{"formula": "C3H5NS2", "sg": "P-1", "xc": "r2SCAN+D3(BJ)", "volume per atom [Å3/atom]": 11, "experimental value": "volume 11.34 Å³/atom (120 K, diffraction)"}
{"formula": "ruthenium monosilicide", "sg": "P63/mmc", "xc": "PET-OMat-S (machine-learned potential)", "volume per atom [Å3/atom]": 14}
{"formula": "NTe", "sg": "Cmcm", "case": "initial space group P21/c", "xc": "rev-vdW-DF2", "remark": "doubtful: two programs disagree under rev-vdW-DF2", "volume per atom [Å3/atom]": 19}
{"formula": "carbon diselenide", "sg": "P42/mnm", "case": "pressure: 3 GPa", "xc": "LDA", "theoretical band gap [eV]": 1.1}
{"formula": "K2CuCoH6", "sg": "P-3m1", "xc": "r2SCAN", "remark": "doubtful", "harmonic average of the effective mass of holes over crystal directions [m_e]": 1.912}
{"formula": "HfWO4", "sg": "C2/m", "xc": "PET-OMat-S (machine-learned potential)", "volume per atom [Å3/atom]": 15}
{"formula": "NiCo6Ge", "sg": "P-6m2", "xc": "r2SCAN", "formation energy [eV per atom]": 0.0}
{"formula": "Mn8Co10NiPd", "sg": "I4/mmm", "case": "at 5 GPa", "xc": "MACE-MPA-0 (machine-learned potential)", "volume per atom [Å3/atom]": 12}
{"formula": "hexagonal close-packed lutetium", "case": "-0.75% [11-20] uniaxial strain", "xc": "r2SCAN", "lowest ω_opt(Γ) (< 0 if imaginary) [cm^-1]": 68.44}
{"formula": "Si3Ge5", "sg": "R3m", "xc": "HSE06", "theoretical band gap [eV]": 1.0}
{"formula": "Co2C", "sg": "Pbcn", "case": "on the lattice of Co2N", "xc": "SevenNet-l3i5 (machine-learned potential)", "compression modulus [GPa]": 261}
{"formula": "BiNi2GaO6", "sg": "R3", "case": "-1.2% biaxial strain parallel to (11-20)", "xc": "r2SCAN", "volume per atom [Å3/atom]": 10}
{"formula": "ScHgIn2", "sg": "P4/mmm", "xc": "r2SCAN", "formation energy [eV per atom]": -0.4}
{"formula": "Fr4ZnP2", "sg": "R-3m", "xc": "PET-MAD-S 1.6 (machine-learned potential)", "elastic stiffness c44 [GPa]": 8.75, "Poisson's ratio (Hill)": 0.312, "isotropic aggregate VP [km s⁻¹]": 2.180, "polycrystalline transverse sound velocity [km s⁻¹]": 1.141, "Debye temperature from elastic wave velocities [K]": 107.7}
{"formula": "Ba2SrTi3O9", "sg": "Amm2", "xc": "rigid-ion Morse (force field)", "remark": "doubtful", "compression modulus [GPa]": 165}
{"formula": "Pt3Hg5", "sg": "Cmmm", "case": "on the lattice of Pt3Ag5", "xc": "r2SCAN-L", "remark": "doubtful", "near-Fermi-level density of states (DOS, window half-width ≈ 0.2 eV) [states/eV per atom]": 0.290}
{"formula": "elpasolite Cs2KGaF6", "case": "under uniaxial strain of +3% in the [001] direction, other dimensions fixed", "xc": "r2SCAN", "me* [m_e]": 0.48}
{"formula": "Au5Pd2Zn", "sg": "I4/mmm", "xc": "MACE-MPA-0 (machine-learned potential)", "Voigt–Reuss–Hill shear modulus [GPa]": 29.91, "isotropic Young's modulus in the Voigt–Reuss–Hill (VRH) scheme [GPa]": 83.50, "elastic stiffness c11 [GPa]": 162.7, "elastic stiffness c12 [GPa]": 111.0, "elastic stiffness c13 [GPa]": 124.9, "elastic stiffness c33 [GPa]": 155.6}
{"formula": "Hg4SSeTe2", "sg": "C2", "xc": "r2SCAN", "theoretical density [g/cm3]": 7.693, "average nearest-neighbor distance ⟨dNN⟩ [Å]": 2.667}
{"formula": "Mg3SnSe2Te2", "sg": "P4/mmm", "xc": "PET-OMAD-S (machine-learned potential)", "lowest ω_opt(Γ) (< 0 if imaginary) [cm^-1]": -43.83}
{"formula": "ordered Cs0.5K0.5CuC2", "sg": "P4/mmm", "xc": "PBEsol", "volume per atom [Å3/atom]": 25}
{"formula": "BeSiAs2", "sg": "Amm2", "xc": "HSEsol", "me* [m_e]": 0.26}
{"formula": "lithium tin trichloride", "sg": "Pm", "xc": "SOGGA", "harmonic average of the effective mass of holes over crystal directions [m_e]": 2.272, "Voigt–Reuss–Hill shear modulus [GPa]": 5.20, "isotropic Young's modulus in the Voigt–Reuss–Hill (VRH) scheme [GPa]": 13.86, "Poisson's ratio (Hill)": 0.332, "isotropic aggregate VP [km s⁻¹]": 2.697}
{"formula": "Fe4TiSi3", "sg": "P4/mmm", "case": "+1% biaxial strain parallel to (001)", "xc": "MACE-MPA-0 (machine-learned potential)", "total energy per atom referenced to zero strain [meV/atom]": 3.070, "half-trace of the in-plane stress tensor (compression negative) [GPa]": 4.474}
{"formula": "tantalum diarsenide", "sg": "C2/m", "xc": "AK13", "reflectivity at 589 nm [%]": 47.60, "index of refraction n for 589 nm light": 4.700, "extinction coefficient κ (λ = 589 nm)": 1.841, "index of refraction n for 193 nm light": 1.705, "extinction coefficient κ (λ = 193 nm)": 2.758}
{"formula": "La2Au6Zn", "sg": "P-3m1", "xc": "r2SCAN", "theoretical density [g/cm3]": 12.99, "average nearest-neighbor distance ⟨dNN⟩ [Å]": 2.743, "unit-cell parameter a [Å]": 6.372, "unit-cell edge length c [Å]": 5.542, "average nearest-neighbor distance at the 6-coordinate Zn site [Å]": 2.617}
{"formula": "Pd2Au2Al", "sg": "I4/mmm", "xc": "HSE03", "theoretical band gap [eV]": 0.0}
{"formula": "Cd2OTe", "sg": "I-42d", "case": "-0.75% biaxial strain parallel to (100)", "xc": "PET-OMAD-S (machine-learned potential)", "volume per atom [Å3/atom]": 23}
{"formula": "Nb2Ni2Zn3", "sg": "C2/m", "xc": "PBEsol", "volume per atom [Å3/atom]": 14}
{"formula": "ordered Sn0.5625Si0.4375", "sg": "P3m1", "case": "pressure: 4 GPa", "xc": "PBEsol", "theoretical band gap [eV]": 0.0}
{"formula": "Pt8Cu", "sg": "I4/mmm", "xc": "GFN1-xTB (tight binding)", "lowest ω_opt(Γ) (< 0 if imaginary) [cm^-1]": 68.34}
{"formula": "CuRhAl4", "sg": "Cmmm", "xc": "PET-OMat-S (machine-learned potential)", "volume per atom [Å3/atom]": 14}